DFT results

- Ga5As4Sb (R3m), (11-20) surface, 6.2 Å film: DFT (PBEsol) ionisation energy 4.90 eV
- silver tin antimonide (Ag6SnSb) (Pmm2), neutral Sb on the Ag site (SbAg) (site 3 of 4), 32-atom supercell: DFT (PBE) mean outward relaxation of the nearest neighbours around the defect 0.080 Å, maximum displacement of a host atom from its unrelaxed position 0.221 Å
- Sb2Se3 (Pnma), free-standing 2D crystal, 1 monolayer: PBE+D3(BJ) average distance from each atom to its closest neighbor 2.714 Å, thickness t measured between outermost atomic centres 6.207 Å, a 3.993 Å, length of lattice vector b 9.784 Å
- Sr2Ca2SiGe (Pmn21), (100) surface, 9.8 Å film: DFT-LDA calculated minimum vertical band gap 0.246 eV
- Cd8Se4TeS3 (R3m): DFT-LDA (remark: doubtful: it includes the strain energy of another functional's geometry) formation energy referenced to the R3m phases of Cd2SeTe and Cd2SeS 7.818 meV per atom
- GeSiN2O (Cm), (010) surface, 4.5 Å film: r2SCAN meta-GGA calculated E_gap 1.16 eV
- SiO2 (P1), neutral O vacancy (site 7 of 8), 24-atom cell: PBE+D3(BJ) calculated widest gap in the density of states around E_F 5.009 eV, calculated energy gap between occupied and unoccupied states 5.009 eV [experiment: undoped SiO2 (amorphous, fused silica): band gap = 9.0 eV (298 K)]
- wurtzite AlN (P6_3mc), (10-10) surface plane, film 8.1 angstroms in thickness: PBE+rVV10L (remark: doubtful: it includes the strain energy of another functional's geometry) surface energy σ 2.32 J m-2
- GeP (C2/m): PET-OMat-S+D3(BJ) (machine-learned potential) V/N 19.5 Å3/atom [experiment: volume = 20.75 Å³/atom (90 K, diffraction)]
- ordered Ge2.5Si0.5N4 (Pm), neutral vacant Ge site (VGe) (site 3 of 5), 28-atom supercell: r2SCAN meta-GGA mean outward relaxation of the nearest neighbours around the defect 0.084 Å, maximum displacement of a host atom from its unrelaxed position 0.315 Å
- Zr2CS MAX phase, neutral C on the S site (CS), 32-atom supercell, referenced to the pure elements: DFT (PBEsol) defect formation enthalpy ΔH_f 3.86 eV
- BaSrHfZrO6 (P4/mmm), Sb substituting for Zr, 1 in 4: DFT (PBEsol) (remark: doubtful) ΔE_sub 6.98 eV
- platinum silicide (Pt2Si3) (P6_3/mmc): r2SCAN+rVV10 DOS within ~0.4 eV of E_F 0.232 states/eV per atom
- Ti3Cr3C2N4 (P3m1): BLYP (remark: doubtful) DOS within ~0.4 eV of E_F 0.541 states/eV per atom, near-E_F spin polarization 27.15 %, largest local magnetic moment (spin contribution) 2.043 μ_B
- ordered GaAs0.5Sb0.5 (Pmc2_1): r2SCAN meta-GGA bulk modulus 61 GPa
- Li3Au (Fm-3m): DFT (PBEsol) V/N 15.3 Å3/atom [experiment: volume = 15.64 Å³/atom (diffraction)]
- B20 NiSi (P213), (001) surface, 4.5 Å film: DFT (PBE) E_vac − E_F 4.82 eV [experiment: NiSi (Pnma): work function = 4.82 eV]
- Mg2SSe (R3m), (11-20) surface, 14.2 Å film: r2SCAN meta-GGA (remark: doubtful: it includes the strain energy of another functional's geometry) surface energy σ 0.59 J m-2
- ordered Mg0.5Cd0.5Se (Pmn2_1), (100) surface plane, film 8.5 angstroms in thickness: PBEsol+D3(BJ) ionisation energy 6.09 eV
- trirutile MgTa2O6: DFT (PBEsol) calculated E_gap 2.88 eV [experiment: optical gap = 4.28 eV (at an unstated temperature, from the absorption edge in transmission, on a single crystal)]
- scandium aluminum oxide (ScAlO3) (R32), F replacing O (FO) (next to 2 Al), 16.7% F substitution: DFT (PBE) calculated widest gap in the density of states around E_F 3.584 eV, calculated energy gap between occupied and unoccupied states 0.220 eV
- TiHf3NbC5 (Cm), neutral C vacancy (site 4 of 5), 30-atom cell, from the pure elements: DFT (PBEsol) defect formation enthalpy ΔH_f 1.16 eV
- YNbO4 (P21), (100) surface, 15.3 Å film: DFT (PBEsol) ionisation energy 6.83 eV
- cubic BAs (F-43m), (110) surface, 5.1 Å film: DFT (PBE) E_vac − E_F 5.49 eV
- alpha-ZrSi (Pnma), (100) surface, 10.4 Å film: DFT (PBEsol) E_vac − E_F 2.73 eV
- ordered Bi2S1.5Te1.5 (Cm), (010) surface plane, film 8.4 angstroms in thickness: DFT (PBEsol) ionisation energy 4.90 eV
- ordered Sn0.5Ge0.5O2 (Cmmm), (010) surface plane, film 10.0 angstroms in thickness: DFT (PBE) ionisation energy 7.16 eV
- Mg2Zn2S3Te (Amm2): DFT (PBEsol) direction-averaged hole mass m_h (harmonic mean) 0.400 m_e
- Zn2SSe (R3m): DFT (PBE) calculated E_gap 1.55 eV
- indium gallium antimonide (In2GaSb3) (I-4m2), (100) surface plane, film 9.2 angstroms in thickness: DFT (PBE) surface energy σ 0.37 J m-2
- ScBSe3 (I-4m2), Si replacing B (SiB), biaxially strained by -1.5% in the ordered crystal's own (001) plane, 1 out of 5: DFT-LDA (remark: doubtful: it includes the strain energy of another functional's geometry) ΔE_sub -1.03 eV
- delta3-MoN, neutral H interstitial defect (H_i), 32-atom supercell: SCAN DOS within ~0.4 eV of E_F 0.366 states/eV per atom